Computed values

According to r²SCAN, Rb2HgO2 (I4/mmm) has a V/N of 24.4 Å3/atom. Measurements on it find a volume of 24.39 Å³/atom (diffraction).
At the HSE06 level, ordered CdTe0.2S0.8 (Cm) shows a V/N of 27.3 Å3/atom.
At the r²SCAN level, LaMgNi2Sn2 (P-3m1) shows a V/N of 20.6 Å3/atom.
At the r²SCAN level, Ga3SiCN3 (Pm) shows a V/N of 11.1 Å3/atom.
At the r²SCAN level, Y2B3C2 (Cmmm) shows a V/N of 12.1 Å3/atom. When Y2B3C2 (Cmmm) is measured, the volume is 12.16 Å³/atom (diffraction).
According to r²SCAN+U, Ba3Ru2O7 (I4/mmm) has a V/N of 14.4 Å3/atom.
At the r²SCAN level, hcp Y (P63/mmc) shows a V/N of 33.8 Å3/atom. As measured, it has a volume of 33.01 Å³/atom (diffraction).
At the r²SCANh level, CaZn31O16S16 (C2) shows a V/N of 15.3 Å3/atom.
According to HSE06, Sc4In2O9 (P-3c1) has a V/N of 12.0 Å3/atom.
At the r²SCAN+rVV10 level, Rh3Tl2S2 (R-3m) shows a V/N of 18.4 Å3/atom.
At the r²SCAN+rVV10 level, Ba3Sn4Bi (Cmcm) shows a V/N of 35.1 Å3/atom.
According to r²SCAN+rVV10, LiPdSn2 (Fm-3m) has a V/N of 18.8 Å3/atom.
At the r²SCAN+rVV10 level, LiSr2Cu2O2Se2 (I4/mmm) shows a V/N of 16.7 Å3/atom.
At the r²SCAN level, SmCuPb (P63mc) shows a V/N of 23.3 Å3/atom.
According to r²SCAN+rVV10, SiTe (P-3m1) has a V/N of 27.3 Å3/atom.
According to GGA-PBEsol, LiBC4N4 (P-43m) has a V/N of 16.6 Å3/atom.